Computed values

Calculations on Mg7Zn8AlOF31 (Cmm2) with r2SCAN+rVV10 yield a self-trapping energy of the hole polaron of 1.68 eV and a separation between the STH level and the top of the valence band of 3.39 eV.
Calculations on the (110) face of intermetallic Zr4TiAgIn2 (I4/mcm) with DFT-r2SCAN yield a surface energy σ of 1.43 J/m2.
Calculations on GaMo3Se3 (gallium molybdenum selenide) (P-3) with DFT-r2SCAN yield a calculated energy band gap of 0.00 eV.
With DFT-HSE06, we obtain for intermetallic LiRh4InGa4 (P4/m) a calculated energy band gap of 0.00 eV.
Calculations on Pb2Sc12N8S3 (P-6m2) with DFT-r2SCAN yield a V/N of 14.5 A^3/atom.
With r2SCAN+U, we obtain for NiSn(OH)6 (P21) a net magnetization of 0.00 μ_B/atom.
Calculations on CsSc3Zr2N6 (cesium scandium zirconium nitride) (P-3m1) with DFT-r2SCAN yield a calculated lowest direct bandgap of 1.81 eV.
Calculations on PbMg11Te12 (lead magnesium telluride) (P3m1) with G0W0 with spin-orbit coupling yield a calculated energy band gap of 2.43 eV.
Calculations on monoclinic nickel diphosphide with DFT-r2SCAN yield a rigidity modulus of 76 GPa and an elastic modulus (E) of 189 GPa.
With DFT-HSE06, we obtain for Zn4GaAl5S12 (zinc gallium aluminum sulfide) (P3m1) a net magnetization of 0.00 μ_B/atom.
With DFT-r2SCAN, we obtain for the (100) face of Zn2PdO3 (zinc palladium oxide) (P42/mmc) a surface energy σ of 1.29 J/m2.
With r2SCANh, we obtain for AcCu7In6O14 (actinium copper indium oxide) (R-3) a net magnetization of 0.00 μ_B/atom.
Calculations on orthorhombic GeS (Pnma) with DFT-HSE06 yield a calculated lowest direct bandgap of 1.67 eV and a calculated band gap in the presence of spin-orbit coupling of 1.33 eV. Experiment gives it a smallest direct gap of 1.6 eV (single crystal, room-temperature absorption) and a band gap of 1.6 eV.
With DFT-r2SCAN, we obtain for intermetallic RhPt2Cu (Cmmm) a net magnetization of 0.00 μ_B/atom.
With HSE06, as a correction to r2SCAN+rVV10, we obtain for the (0001) surface of CsK2Sb (P-3m1) an ionization energy (HSE06) of 2.00 eV and an electron affinity χ of the lowest-energy surface calculated with HSE06 of 0.94 eV. Experiment gives CsK2Sb (Fm-3m) an ionisation energy of 1.9 eV (film, photoemission threshold). Experiment gives CsK2Sb (cubic, Fm-3m) an electron affinity of 1.1 eV (p-type photocathode).
With DFT-r2SCAN, we obtain for Nb3GaSi5 (P3121) a V/N of 14.9 A^3/atom.